Simulation summary

When Cu1 Hf1 Ti1 (space group P4/mmm) is calculated with DFT-HSE06, the cell volume per atom is 17.2 A^3/atom.
When Al1 In2 N5 Sc2 (space group R-3m) (at 1.5 GPa) is calculated with DFT-PBEsol, the cell volume per atom is 11.1 A^3/atom.
We ran DFT-PBEsol on Cu1 Ir5 (space group P4/mmm) and found that its cell volume per atom is 13.7 A^3/atom.
When NbMoVCrC2 (space group P4mm) is calculated with MACE-MPA-0 (machine-learned potential), the cell volume per atom is 11.6 A^3/atom.
We ran SCAN on B2 C2 Lu1 (space group P4/mbm) and found that its cell volume per atom is 9.6 A^3/atom. In the lab, B2 C2 Lu1 (P4/mbm) shows a volume of 9.76 Å³/atom (diffraction).
When Ge2 Rh2 Ti1 (space group I4/mmm) (+3% biaxial strain in the (001) plane) is calculated with DFT-PBEsol, the cell volume per atom is 16.2 A^3/atom.
When Cu2 Ga1 Ge3 (space group P-4m2) is calculated with DFT-PBEsol, the cell volume per atom is 16.4 A^3/atom.
We ran rev-vdW-DF2 on Cd6 S1 Se2 Te3 (space group C2) and found that its cell volume per atom is 26.0 A^3/atom.
When N2 Rb1 V1 (space group Fd-3m) is calculated with PET-OMAD-S (machine-learned potential), the cell volume per atom is 17.4 A^3/atom.
When cubic perovskite SrFeO3 (-1.5% biaxial strain in the (110) plane) is calculated with SevenNet-0 (machine-learned potential), the cell volume per atom is 11.8 A^3/atom.
When O4 Sn1 Zr1 (space group I4_1md) is calculated with rigid-ion Morse (force field), the cell volume per atom is 12.4 A^3/atom.
When Al4 Bi1 Ga1 P4 (space group R3m) is calculated with PET-OMat-S (machine-learned potential), the cell volume per atom is 22.9 A^3/atom.
When Cu3 Se3 Te1 V1 (space group R3m) is calculated with PET-OMAD-S (machine-learned potential), the cell volume per atom is 21.8 A^3/atom.
We ran DFT-PBEsol on Mg6S2Te3Se (space group Cm) and found that its cell volume per atom is 28.2 A^3/atom.
We ran DFT-PBEsol on B2 Nb4 Sn1 Te1 (space group P-6m2) and found that its cell volume per atom is 16.2 A^3/atom.
When Cl5 Fr2 Na3 (space group C2/m) is calculated with OFR2, the cell volume per atom is 29.6 A^3/atom.